PBEsol run on Al1 B4 N5 (Imm2), (001) biaxial strain, ε = +2% (remark: without LO-TO splitting) finished: highest-frequency Γ mode without LO–TO splitting = 1120 1/cm
SevenNet-l3i5 (machine-learned potential) run on Ca1 La1 Pd1 Zn2 (Imm2), (100) in-plane biaxial strain of +2.4%, no out-of-plane cell relaxation (remark: without LO-TO splitting) finished: highest-frequency Γ mode without LO–TO splitting = 193 1/cm
PBEsol run on pyrochlore Lu2Ti2O7 (Fd-3m), -1% uniaxial strain along [001] (remark: without LO-TO splitting) finished: highest-frequency Γ mode without LO–TO splitting = 795 1/cm
LDA run on O3 Pb1 Si1 (Pm-3m) (remark: without LO-TO splitting) finished: highest-frequency Γ mode without LO–TO splitting = 589 1/cm
PBEsol run on Ta4NiCo (I422) (remark: without LO-TO splitting) finished: highest-frequency Γ mode without LO–TO splitting = 339 1/cm
PET-OMat-S (machine-learned potential) run on Ge1 Ni2 O4 (Fd-3m), (001) biaxial strain, ε = +1% (remark: without LO-TO splitting) finished: highest-frequency Γ mode without LO–TO splitting = 696 1/cm
HSE06 run on Ga1 Hf1 Ta1 Zn1 (I-4m2) (remark: without LO-TO splitting) finished: highest-frequency Γ mode without LO–TO splitting = 212 1/cm
PBEsol run on Al3 Ga1 In4 Sb8 (P-4m2) (remark: without LO-TO splitting) finished: highest-frequency Γ mode without LO–TO splitting = 314 1/cm
MACE-MPA-0 (machine-learned potential) run on Ag6Zn (C2/m) (remark: without LO-TO splitting) finished: highest-frequency Γ mode without LO–TO splitting = 142 1/cm
PBEsol run on Cd1 Se1 (R3m), -1% axial strain in the [1-100] direction (remark: without LO-TO splitting) finished: highest-frequency Γ mode without LO–TO splitting = 197 1/cm
SevenNet-0 (machine-learned potential) run on C15 YbCo2 (remark: without LO-TO splitting) finished: highest-frequency Γ mode without LO–TO splitting = 199 1/cm
PET-OMat-S (machine-learned potential) run on Co1 Fe1 Sb1 (P4/nmm) (remark: without LO-TO splitting) finished: highest-frequency Γ mode without LO–TO splitting = 233 1/cm
PBEsol run on Cu2Sb-type MnAlGe (P4/nmm), (110) biaxial strain, ε = -1% (remark: without LO-TO splitting) finished: highest-frequency Γ mode without LO–TO splitting = 349 1/cm
PBEsol run on Mg4P2O (I4/mmm) (remark: without LO-TO splitting) finished: highest-frequency Γ mode without LO–TO splitting = 578 1/cm
SevenNet-l3i5 (machine-learned potential) run on Sc4Sb3Se (Pm-3m) (remark: without LO-TO splitting) finished: highest-frequency Γ mode without LO–TO splitting = 192 1/cm
GFN1-xTB (tight binding) run on wurtzite BP (remark: without LO-TO splitting) finished: highest-frequency Γ mode without LO–TO splitting = 789 1/cm [experiment: BP (zinc blende, F-43m): highest zone-centre phonon 794 cm⁻¹ (300 K, Raman scattering)]
SevenNet-0 (machine-learned potential) run on C1 In1 Sc2 (R-3m) (remark: without LO-TO splitting) finished: highest-frequency Γ mode without LO–TO splitting = 452 1/cm
HSE12s run on Ba1 Cu4 La1 (P6/mmm) (remark: without LO-TO splitting) finished: highest-frequency Γ mode without LO–TO splitting = 146 1/cm
LDA run on Li3 Pb1 (Fm-3m), at 3 GPa (remark: without LO-TO splitting) finished: highest-frequency Γ mode without LO–TO splitting = 391 1/cm
r²SCAN+D3(BJ) run on 1T-TiS2 (P-3m1), +3.6% [1-100]/[11-20] shear strain (remark: without LO-TO splitting) finished: highest-frequency Γ mode without LO–TO splitting = 380 1/cm
BEEF-vdW run on Br1 Sc1 Te1 (C2/m) (remark: without LO-TO splitting) finished: highest-frequency Γ mode without LO–TO splitting = 270 1/cm
PET-OMAD-S (machine-learned potential) run on SnPtTe4 (Imma) (remark: without LO-TO splitting) finished: highest-frequency Γ mode without LO–TO splitting = 178 1/cm
r2SCAN run on Ag2 Br3 Cl2 Cs3 (I4/mmm) (remark: without LO-TO splitting) finished: highest-frequency Γ mode without LO–TO splitting = 194 1/cm
PBEsol run on M'-type LuTaO4, (100) biaxial strain, ε = +2.4% (remark: without LO-TO splitting) finished: highest-frequency Γ mode without LO–TO splitting = 803 1/cm